{"formula": "Hg2SCN", "sg": "No. 12", "xc": "an optimally tuned hybrid with spin-orbit coupling", "calculated electronic band gap [eV]": 1.50}
{"formula": "ScZrN2", "sg": "No. 166", "xc": "r²SCAN", "calculated electronic band gap [eV]": 0.00}
{"formula": "AsOCl", "sg": "No. 4", "xc": "r²SCAN", "calculated electronic band gap [eV]": 3.16}
{"formula": "mullite-type Bi2Al4O9", "xc": "HSE", "calculated electronic band gap [eV]": 4.09}
{"formula": "BN", "sg": "No. 194", "xc": "r²SCAN", "calculated electronic band gap [eV]": 4.86, "observed": "band gap 6.4 eV (hexagonal, approximate)"}
{"formula": "Si2As2Te", "sg": "No. 44", "xc": "HSE", "calculated electronic band gap [eV]": 0.53}
{"formula": "LuBi2O4Br", "sg": "No. 123", "case": "start: r²SCAN", "xc": "GW (G₀W₀@r²SCAN)", "calculated electronic band gap [eV]": 2.80}
{"formula": "CsHgScSe3", "sg": "P21/m", "xc": "r²SCAN+rVV10", "calculated electronic band gap [eV]": 1.44}
{"formula": "CsRbO", "sg": "R3m", "xc": "DD-r²SCANH with spin-orbit coupling", "calculated electronic band gap [eV]": 3.29}
{"formula": "Rb2WS4", "sg": "No. 62", "xc": "r²SCAN+rVV10", "calculated electronic band gap [eV]": 2.18}
{"formula": "Zr3P2Te", "sg": "No. 194", "xc": "r²SCAN", "calculated electronic band gap [eV]": 0.00}
{"formula": "Zr5Os", "sg": "No. 59", "xc": "r²SCAN+rVV10", "calculated electronic band gap [eV]": 0.00}
{"formula": "Tl2PdBr3F", "sg": "No. 38", "xc": "r²SCAN+rVV10", "calculated electronic band gap [eV]": 0.79}
{"formula": "MgGeN2", "sg": "No. 122", "xc": "evGW0", "calculated electronic band gap [eV]": 4.66, "observed": "MgGeN2 (Pna21): band gap 4.28 eV (film, optical transmittance)"}
{"formula": "Pd3P2S8", "sg": "No. 164", "xc": "r²SCAN+rVV10", "calculated electronic band gap [eV]": 1.69, "observed": "band gap 2.12 eV"}
{"formula": "Bi2Ge2Sb2Se3", "sg": "P-3m1", "xc": "r²SCAN+D4", "calculated electronic band gap [eV]": 0.00}
{"formula": "Sr4Ga(CN2)N3", "sg": "No. 14", "xc": "r²SCAN", "calculated electronic band gap [eV]": 1.91}
{"formula": "BaAl2TeI6", "sg": "P-1", "xc": "G0W0 with spin-orbit coupling", "calculated electronic band gap [eV]": 4.81}
{"formula": "ZnGe2As2S2", "sg": "No. 164", "xc": "HSE", "calculated electronic band gap [eV]": 1.64}
{"formula": "RhSbAs", "sg": "No. 14", "xc": "r²SCAN+rVV10", "calculated electronic band gap [eV]": 0.42, "observed": "band gap 0.4 eV (ceramic, 300 to 500 K, approximate thermal gap, sintered sample, resistivity vs temperature)"}
{"formula": "K2MgCl4", "sg": "No. 4", "xc": "r²SCAN", "calculated electronic band gap [eV]": 5.87}
{"formula": "K2O2", "sg": "No. 71", "xc": "r²SCAN", "calculated electronic band gap [eV]": 2.69}
{"formula": "RbGeBrF3", "sg": "Cm", "xc": "HSE", "calculated electronic band gap [eV]": 4.11}
{"formula": "orthorhombic LaCrO3", "xc": "r²SCAN", "calculated electronic band gap [eV]": 2.47, "observed": "band gap 3.21 eV (powder)"}